compound	space group	system	method	remark	result	measured
MgYPt2	P4/mmm	-	HSE12+SOC	doubtful	average electron speed at the Fermi level 10.49 10⁵ m/s	-
Ag3Cu7	P4/mmm	(110) surface, 8.0 Å film	r2SCAN+rVV10	-	D(E) averaged from about 0.2 eV below to about 0.2 eV above EF 0.308 states/eV per atom	-
ordered CdS0.8Te0.2	I-4m2	(100)-oriented surface, 4.2 Å thick film	hybrid DFT (HSE06)	-	⟨dNN⟩ 2.488 angstrom; slab thickness between the outermost nuclei 4.173 angstrom; shortest interatomic distance d_min 2.453 angstrom	-
ScTi2Ru3	P4/mmm	-	DFT (PBEsol)	-	elastic stiffness constant C33 366.1 GPa; elastic stiffness constant C44 76.31 GPa; Poisson's ratio νH in the Hill approximation 0.295; aggregate compressional wave velocity VP 6.303 km/s; transverse sound velocity vt of the polycrystalline aggregate 3.397 km/s; θD from elastic constants 460.8 K	-
BaAgBi	P-6m2	As_{Bi}, 25% As substitution	LAK	-	D(E) averaged from about 0.4 eV below to about 0.4 eV above EF 0.114 states/eV per atom	-
Be2Zr	P6/mmm	(11-20) surface, 9.5 Å film	DFT (r2SCAN)	-	⟨dNN⟩ 2.329 angstrom; slab thickness between the outermost nuclei 7.431 angstrom; shortest interatomic distance d_min 2.148 angstrom	-
La5Ir2Zn5	C2/m	(100)-oriented surface, 5.7 Å thick film	hybrid DFT (HSE06)	-	calculated VBM–CBM gap 0.00 eV	-
ordered Al0.5Ga0.5Te	Cm	-	HSE06+D3(BJ)	doubtful	electron band mass 0.25 m_0	-
ScPtGaAl	Cmc21	Cd_{Al}, substituted fraction x = 1/8	r2SCAN+SOC	doubtful: it includes the strain energy of another functional's geometry	energy of substitution 1.25 eV	-
Mn3ZnF8	C222	v_{F}^{0} (site 1 of 3), 36-atom supercell	HLE17	not the ground state	net spin magnetic moment per cell 45.99 Bohr magnetons; largest local magnetic moment (spin contribution) 4.745 Bohr magnetons	-
LiBaBi	P63/mmc	(11-20) surface, 7.5 Å film	revTPSS	-	ionization potential 3.28 eV	-
Sc4PdNi2Ag	R-3m	Sc_{Pd}^{0}, supercell size: 32 atoms, reference: pure elements	r2SCAN+rVV10	-	formation energy E_f 2.90 eV	-
Mn3Rh2Pt	P-3m1	(10-10)-oriented surface, 3.7 Å thick film	DFT (PBEsol)	-	γ_surf 2.37 J m-2	-
Pd6Au5Al	Immm	(001) surface, 18.7 Å film	MACE-MPA-0 (machine-learned potential)	-	γ_surf 1.07 J m-2	-
BaPtPd2	C2/m	N_{i}^{0}, 36-atom supercell	DFT (r2SCAN)	-	D(E) averaged from about 0.4 eV below to about 0.4 eV above EF 0.570 states/eV per atom	-
TaPt	Pmma	-	DFT (PBEsol)	-	D(E) averaged from about 0.2 eV below to about 0.2 eV above EF 0.775 states/eV per atom; average electron speed at the Fermi level 4.100 10⁵ m/s	-
Sc4ZrAg	P4/mmm	(110)-oriented surface, 9.0 Å thick film	DFT (r2SCAN)	-	D(E) averaged from about 0.2 eV below to about 0.2 eV above EF 1.583 states/eV per atom	-
Fe8Sn	I4/mmm	-	PET-OMat-S (machine-learned potential)	-	formation energy 0.12 eV/atom	-
Ti2Ta2NbRu5	P4/mmm	(101) surface, 12.0 Å film	HISS	doubtful: it includes the strain energy of another functional's geometry	γ_surf 3.16 J m-2	-
PbZnSeTe	P3m1	-	PET-OMat-S+D3(BJ) (machine-learned potential)	-	lowest Γ-point phonon frequency excluding acoustic modes (imaginary reported as negative) 14.36 cm⁻¹	-
Hf2Ti2C3N	R-3m	-	MACE-MPA-0 (machine-learned potential)	without LO-TO splitting	highest-frequency Γ mode without LO–TO splitting 682 cm⁻¹	-
PdW15	R-3m	dopants far apart	GFN1-xTB (tight binding)	doubtful: it includes the strain energy of another functional's geometry	pair interaction energy E_int (negative values indicate attraction) 0.077 eV	-
Sc4InBiN2	P-6m2	v_{Sc}^{0} (site 1 of 2), 32-atom supercell	DFT (PBEsol)	-	D(E) averaged from about 0.4 eV below to about 0.4 eV above EF 0.484 states/eV per atom	-
Mg2Y	I41/amd	Ta_{Y}, substituted fraction x = 1/8	DFT (r2SCAN)	-	energy of substitution 1.93 eV	-
SrNiIn4	Cmcm	(110)-oriented surface, 4.3 Å thick film	hybrid DFT (HSE06)	-	E_vac − EF 3.64 eV	-
MnCoPt2Ni2	P2/m	-	SevenNet-0 (machine-learned potential)	-	formation energy -0.07 eV/atom	-
Hg2Zn5Te7	I-4m2	Te_{i}^{0}, supercell size: 28 atoms, reference: pure elements	hybrid DFT (HSE06)	doubtful: it includes the strain energy of another functional's geometry	formation energy E_f 1.64 eV	-
MgPtO3	R3c	Zn_{Mg}, substituted fraction x = 1/8	DD-RSH-CAM	-	calculated widest DOS gap near the Fermi level EF 3.062 eV; calculated ε(lowest unoccupied) − ε(highest occupied) 3.062 eV	-
LiTa3O8	P21/c	-	vdW-DF-cx	-	atomic volume 11.4 Å3/atom	LiTa3O8 (C2/c): volume 11.41 Å³/atom (diffraction)
orthorhombic calcium chloride	Pnnm	Bi_{Ca}, substituted fraction x = 1/8	DFT (PBEsol)	doubtful	cell length a 6.309 angstrom; unit cell dimension b 6.333 angstrom; ΔV/V (per-atom volumes) 2.447 %	-
VNiGa	I4mm	-	DFT (r2SCAN)	-	cell length a 2.676 angstrom; cell parameter along the c axis 10.38 angstrom	-
In3Al5N6P2	P3m1	neutral Al vacancy (site 1 of 5), 64-atom cell	DFT (PBEsol)	-	D(E) averaged from about 0.4 eV below to about 0.4 eV above EF 0.143 states/eV per atom	-